Ti2Mo2C3 (I4/mmm) by LAK => calculated electronic band gap 0.00 eV
IrIn6 (P4/mmm), -3% biaxial strain in the (110) plane by r2SCAN => electronic DOS in a window of about ±0.2 eV centered on the Fermi energy 0.425 states/eV per atom, average in-plane stress (tensile positive) -1.956 GPa
Cu2MgSiSe2Te2 (C2) by PBEsol => direction-averaged hole mass m_h (harmonic mean) 0.275 mₑ, modulus of rigidity (Hill average) 22.21 GPa, Hill Young's modulus E_H 59.35 GPa, Poisson's ratio from the Hill-averaged bulk and shear moduli 0.336, polycrystalline P-wave velocity 4.210 km s⁻¹
Ga2TeS4 (C2/m) by HSE06+D3(BJ) => E_form -0.62 eV per atom
H6 In1 Li1 Ru1 (P312, #149) by r2SCAN => E_form -0.14 eV per atom
ordered Hg0.25Zn0.75S0.25Te0.75 (P3m1, #156), +2.4% biaxial strain in the (10-10) plane by MACE-MPA-0 (machine-learned potential) => cell volume per atom 29.9 A^3/atom
Au4 Sc1 Y1 (C2/m, #12) by WC => electronic DOS in a window of about ±0.2 eV centered on the Fermi energy 0.360 states/eV per atom
Pb1 S1 Se1 Sn1 (Cm, #8) by HSE06 => average electron effective mass 0.25 mₑ
ordered MgSe0.5Te0.5 (P3m1, #156), at 6 GPa by PET-OMAD-S (machine-learned potential) => cell volume per atom 26.2 A^3/atom
silver gallium selenide (R-3m, #166) by LDA => cell volume per atom 23.2 A^3/atom [experiment: AgGaSe2 (I-42d): volume 24.42 Å³/atom (diffraction)]
GeSi3 (P-4m2) by PBEsol on HSE06 bands + SOC (remark: doubtful) => basal-plane μ_p at 300 K 983.8 cm²/(V s), out-of-plane (c-axis) hole mobility at 300 K 983.4 cm²/(V s), hole mobility along the stress direction at 300 K 983.8 cm²/(V s), mean hole mobility transverse to the applied stress at 300 K 983.6 cm²/(V s)
N4 Nb2 Ta1 Ti1 (P3m1, #156), on the lattice of TaNb2VN4 by SCAN => electronic DOS in a window of about ±0.2 eV centered on the Fermi energy 0.318 states/eV per atom
Br1 Cl5 Ge1 Rb2 (I4mm, #107) by r2SCAN => E_form -1.58 eV per atom
ordered Mg0.5Cd0.25Zn0.25Se (Cm, #8) by HSE06 => cell volume per atom 26.2 A^3/atom
K1 Li1 Te1 (P-6m2, #187) by WC => single-crystal elastic constant C33 29.02 GPa, single-crystal elastic constant C44 9.00 GPa, Poisson's ratio from the Hill-averaged bulk and shear moduli 0.230, polycrystalline P-wave velocity 3.404 km s⁻¹, isotropic aggregate V_S 2.016 km s⁻¹, Debye characteristic temperature from elastic data 210.9 K
10H-SiC (P3m1), +1% uniaxial strain along [0001], other dimensions held by PBEsol => strain-induced change in total energy 1.733 meV/atom, uniaxial normal stress (compression negative) 5.333 GPa
Ag1 Au1 Ti1 (I4mm, #107) by WC => calculated electronic band gap 0.00 eV
ScPtCuZn (I-4m2), on the lattice of ScPtPdZn by r2SCAN => mean distance to the closest neighbouring atom 2.761 Å, mean distance between the copper site and the 12 closest atoms 2.813 Å
K2BaW2O8 (R-3m) by HSE06 => largest normal-mode wavenumber at the simulation cell's Brillouin-zone center 972.2 cm-1
As1 Te2 Y3 (P-3m1, #164), -0.75% biaxial strain in the (0001) plane by PET-OMat-S (machine-learned potential) (remark: without LO-TO splitting) => highest optical phonon frequency at Γ 203 cm-1
Ir2 Mg3 Rh1 (P4/mmm, #123), on the lattice of RhNi2Mg3 by HSE06 => min. optical phonon freq. at Γ (imag. as negative) 97.64 cm-1
Cd1 Mn1 O3 Zn1 (P-3m1, #164), on the lattice of MgCdZnO3 by r2SCAN (remark: without LO-TO splitting) => highest optical phonon frequency at Γ 536 cm-1
Cu1 Pt2 Ti1 (I4/mmm, #139) by PBEsol => bulk modulus B 234 GPa
Ba1 Rb2 S4 Th1 (P2/m, #10) by PBEsol => static dielectric constant κ 12.4
Ti1 W5 (P-3m1, #164) by SG4 => cell volume per atom 15.6 A^3/atom
cesium cyanide (Pmmn, #59) by r2SCAN0 => cell volume per atom 31.2 A^3/atom
ordered Cd0.75Zn0.25Se0.75Te0.25 (Pm, #6) by GW (G₀W₀@HSE06) => calculated electronic band gap 1.91 eV
AgZn2InS4 (I-42m) by PBEsol => direction-averaged hole mass m_h (harmonic mean) 0.308 mₑ, modulus of rigidity (Hill average) 23.97 GPa, Hill Young's modulus E_H 64.64 GPa, single-crystal elastic constant C11 88.73 GPa, single-crystal elastic constant C12 60.41 GPa
Hf3GeO8 (I-42m) by r2SCAN => min. optical phonon freq. at Γ (imag. as negative) 89.36 cm-1, direction-averaged lattice contribution to the thermal conductivity at 300 K 3.665 W/m·K, lattice thermal conductivity perpendicular to the c axis at 300 K 3.915 W/m·K, lattice thermal conductivity κ_L along c at 300 K 3.165 W/m·K, Tr(κ_L)/3 at 300 K with zero isotopic mass variance 3.674 W/m·K
Zn2GeTe4 (I-42m), +0.75% uniaxial strain along [100] by HSE06 => calculated electronic band gap 1.36 eV
zinc-blende gallium arsenide (F-43m, #216), +3% uniaxial strain along [001] by WC => cell volume per atom 23.3 A^3/atom [experiment: unstrained GaAs (F-43m): volume 22.59 Å³/atom (diffraction)]
Cu2 Hf1 Ir1 (P4/mmm, #123), on the lattice of HfIrRh2 by LDA => electronic DOS in a window of about ±0.2 eV centered on the Fermi energy 0.741 states/eV per atom, ⟨v_F⟩ 3.460 10⁵ m/s